DFT results

PBE+D3(BJ) predicts that WS2 in P63/mmc, No. 194 (+3.6% (0001) biaxial strain) has a static dielectric constant of 12.2. DFT (PBEsol) gives zincblende ZnS (P = 6 GPa) a static dielectric constant of 8.3. In the lab, ZnS (β, F-43m) at ambient pressure shows a static permittivity of 8.3. DFT (PBEsol) gives HfZrGe2O8 in Cm (on the lattice of HfZrTi2O8) a static dielectric constant of 13.8. DFT (PBE) gives rhombohedral BaTiO3 in R3m (+3% biaxial strain in the (0001) plane) a static dielectric constant of 27.4. Measurements on unstrained BaTiO3 (trigonal, R3m) find a static permittivity of 500 (173 to 203 K, approximate, below 1e8 Hz). DFT (PBEsol) predicts that zinc-blende InP in F-43m (remark: doubtful) has a static dielectric constant of 15.3. When InP (F-43m) is measured, the static permittivity is 12.4 (zincblende, 298 K). DFT (PBEsol) predicts that 3C-GeC (-0.75% (110) biaxial strain) has a static dielectric constant of 10.9. DFT (PBE) predicts that Li6O2ClBr in P4/mmm has a static dielectric constant of 15.0. DFT (PBE) predicts that cubic BaZrO3 in Pm-3m, No. 221 (-0.75% (001) biaxial strain) has a static dielectric constant of 63.3. In the lab, unstrained BaZrO3 (perovskite, Pm-3m) shows a static permittivity of 43 (298 K). DFT-LDA predicts that rocksalt CsCl in Fm-3m, No. 225 has a static dielectric constant of 5.5. Measurements on CsCl (Pm-3m) find a static permittivity of 7.2 (table mostly at 300 K). DFT (PBEsol) gives TiO2-II in Pbcn, No. 60 a static dielectric constant of 65.3. When TiO2 (rutile, P42/mnm) is measured, the static permittivity is 173 (single crystal, along the principal crystal axis). DFT (PBEsol) gives Ga5P4As in I-4 a static dielectric constant of 13.1. DFT (PBE) predicts that Ga2PAs in Cm (remark: doubtful) has a static dielectric constant of 14.9. DFT (PBEsol) predicts that YSc2InN4 in R-3m, No. 166 (uniaxial [0001] strain of -2.4%) has a static dielectric constant of 47.9. r2SCAN meta-GGA gives h-ScN in P63/mmc, No. 194 a static dielectric constant of 25.7. In the lab, ScN (Fm-3m) shows a static permittivity of 29.5 (film, spectroscopic ellipsometry). PBE+D4 gives fluorite-type SrF2 (P = 6 GPa) a static dielectric constant of 6.1. As measured, SrF2 (fluorite, Fm-3m) at ambient pressure has a static permittivity of 6.5 (298 K). DFT (PBE) gives willemite-II Si3N4 (P = 15 GPa) a static dielectric constant of 9.4. In the lab, Si3N4 (phase not stated) at ambient pressure shows a static permittivity of 7.5 (300 K).